Calculated properties

[DFT-PBEsol] ZrGeO4 (I41/a): calculated minimum direct band gap = 4.046 eV
[PET-MAD-S 1.6 (machine-learned potential)] ZrNbC₂ (#166): cell volume per atom = 12.0 A^3/atom
[GFN1-xTB (tight binding)] Ge₁₁Si₃ (#1): calculated largest E_g near the Fermi energy = 0.264 eV, calculated energy separation between the highest filled and lowest empty states = 0.264 eV
[DFT-PBEsol] chalcopyrite copper indium sulfide: formation energy per atom = -0.51 eV per atom; vs experimental value: formation enthalpy -222 kJ/mol (give or take 0.034, from 902 to 1,110 K, by Knudsen-cell mass spectrometry)
[DFT-PBE] TaTiHf₄Nb₂Si₈ (#65) (remark: doubtful: it includes the strain energy of another functional's geometry): formation energy per atom = -0.39 eV per atom
[DFT-PBE] HfZr₂GeSi₂N₈ (#6) (remark: doubtful: the cell and its end members may not have kept one structure): mixing enthalpy with respect to Pm HfGe₃Si₂N₈ and Pm HfZr₃Si₂N₈ = 6.656 meV/atom
[DFT-PBEsol] HfTiN (#65), (010)-oriented surface, 11.3 Å slab: electron work function = 3.14 eV
[DFT-PBEsol] SnGeSi (#156), neutral tin on the silicon site (next to 4 Sn), 24-atom supercell: density of states N(E) averaged over approximately E_F ± 0.4 eV = 0.070 states/eV per atom
[DFT-r2SCAN] Ga₂CO (#160), (112̄0)-oriented surface, 9.9 Å slab: surface energy γ = 1.21 J/m^2
[DFT-PBEsol] manganese selenide (#166): largest atomic spin magnetic moment = 4.080 μB
[DFT-PBEsol] Ge₂Sb₂S₅ (#8): formation energy per atom = -0.25 eV per atom
[DFT-PBEsol] Si₃CGe₂ (#119), (100)-oriented surface, 3.6 Å slab (remark: doubtful: the gap is so narrow that the bands may be crossed or inverted): calculated electronic band gap = 0.03 eV
[DFT-r2SCAN] TaWO₄ (#65), chlorine at the oxygen position (next to 1 Ta and 2 W), 25% Cl doping: density of states N(E) averaged over approximately E_F ± 0.4 eV = 0.364 states/eV per atom
[DFT-PBE] copper thiochromite (#141): density of states N(E) averaged over approximately E_F ± 0.4 eV = 0.405 states/eV per atom, spin polarisation in the vicinity of the Fermi level = 81.94 %, largest atomic spin magnetic moment = 2.531 μB
[HSE06@PBE] HgZnS2 (P3m1), (11-20) surface, 3.9 Å film: ionization energy = 6.80 eV
[DFT-r2SCAN] FeSi-type ruthenium monosilicide (#198), (001)-oriented surface, 4.7 Å slab (remark: doubtful: it includes the strain energy of another functional's geometry): surface energy γ = 2.15 J/m^2